Calculated properties

- orthorhombic SnHgRbCs (Amm2, No. 38): r2SCAN50 calculated widest gap near the Fermi level 2.535 eV, calculated gap between filled and empty levels 2.535 eV
- monoclinic SnTl2HgI4 (C2/m, No. 12), neutral I(i), periodic cell with 24 atoms: PBEsol calculated widest gap near the Fermi level 0.574 eV, calculated gap between filled and empty levels 0.000 eV
- Cd5Zn5S8Te2 (P1): HSE06 calculated widest gap near the Fermi level 1.499 eV, calculated gap between filled and empty levels 1.499 eV
- cubic HgBaNaSb (F-43m, No. 216), neutral V(Hg), periodic cell with 32 atoms: AM05 calculated widest gap near the Fermi level 0.939 eV, calculated gap between filled and empty levels 0.939 eV
- stannite-type ZnCu2SiTe4, In(Cu), 1/8 substitution: HSE06 calculated widest gap near the Fermi level 0.793 eV, calculated gap between filled and empty levels 0.000 eV [experiment: undoped ZnCu2SiTe4 (stannite, I-42m): band gap 1.47 eV (300 K, direct)]
- monoclinic ordered In0.75Ga0.25P (Pm, No. 6), As(P) (site 3 of 4), 1/16 substitution: r2SCAN+D3(BJ) calculated widest gap near the Fermi level 1.048 eV, calculated gap between filled and empty levels 1.048 eV [experiment: In0.75Ga0.25P (P63mc): band gap 1.6 eV (nanostructure, 10 K, photoluminescence assigned to band-to-band emission)]
- hexagonal GaYO3 (P63cm, No. 185), Sc(Y) (site 1 of 2), 1/6 substitution: HSE06 calculated widest gap near the Fermi level 4.783 eV, calculated gap between filled and empty levels 4.783 eV
- monoclinic Zn2Hg2S3Te (Pm, No. 6), Br(Te) (next to 3 Hg and 1 Zn), 1/4 substitution: r²SCAN calculated widest gap near the Fermi level 0.324 eV, calculated gap between filled and empty levels 0.000 eV